DFT results

1. MgZnSeS (space group P3m1): HSE calculated band gap E$_{g}$ 3.13 eV
2. Fe$_{6}$GeB$_{2}$ (space group Immm, #71): r2SCAN+DMFT at 600 K with a fixed double counting magnetic-ion contribution to the states at the poorer edge of the DMFT gap (0 if there is no gap or a wide band sets it) 0.00 %
3. InPd$_{2}$La (space group P6$_{3}$/mmc, #194): r2SCAN+rVV10 crystallographic density D$_{x}$ 8.91 g/cm3, energy relative to competing phases -2 meV/atom, cohesive energy per atom 4.78 eV per atom, electronic DOS g(E$_{F}$) 0.49 per eV per atom
4. Pt$_{5}$B$_{2}$ (space group C2/c, #15): r²SCAN bulk modulus B$_{0}$ 241 GPa
5. Ir$_{7}$Cr$_{3}$ (space group Amm2, #38): r²SCAN crystallographic density D$_{x}$ 18.18 g/cm3, energy relative to competing phases 61 meV/atom, cohesive energy per atom 6.22 eV per atom, electronic DOS g(E$_{F}$) 0.60 per eV per atom
6. Cs2PtH6 (space group Fm-3m): r²SCAN net spin moment 0.00 μ_B/atom
7. Sc4Ir7Si6 (space group Im-3m): r²SCAN E$_{f}$ -1.13 eV per atom
8. Al$_{2}$CaO$_{4}$ (space group P2$_{1}$/m, #11): AFQMC on cohesion (against r2SCAN) AFQMC correction to E$_{coh}$ -0.06 eV per atom
9. cubic Ti$_{2}$C(100) surface: r²SCAN E$_{surf}$ 2.06 J/m²
10. Ti$_{5}$Si$_{3}$C (space group P6$_{3}$/mcm, #193): r²SCAN shear modulus 119 GPa, elastic modulus 286 GPa
11. Ca2SiB2O7 (space group P-421m): r²SCAN crystallographic density D$_{x}$ 3.31 g/cm3, energy relative to competing phases -1 meV/atom, cohesive energy per atom 6.50 eV per atom
12. IrCa$_{2}$Ge$_{2}$ (space group C2/m, #12): the RPA on formation and cohesion (on r2SCAN's orbitals) RPA atomization energy per atom 4.27 eV per atom, RPA energy of formation ΔE$_{f}$ -0.648 eV per atom
13. alpha′-V$_{2}$NaO$_{5}$: r2SCAN+DMFT at 600 K, paramagnetic paramagnetic DFT+DMFT gap 0.0 eV [lab value: optical gap = 0.9 eV (single crystal, 300 K, ellipsometry)]
14. ZnCd$_{2}$MgTe$_{4}$ (space group I-4, #82): HSE06+D3 calculated minimum direct band gap 2.28 eV, calculated E$_{g}$ (with SOC) 1.98 eV, crystallographic density D$_{x}$ 5.43 g/cm3, energy relative to competing phases 22 meV/atom
15. Pu2O2S (space group P-3m1): r²SCAN shear modulus 52 GPa, elastic modulus 134 GPa
16. Ni$_{4}$CaAs$_{2}$(210) surface (space group P4$_{2}$/mnm, #136), no spin: r²SCAN work function Φ 3.50 eV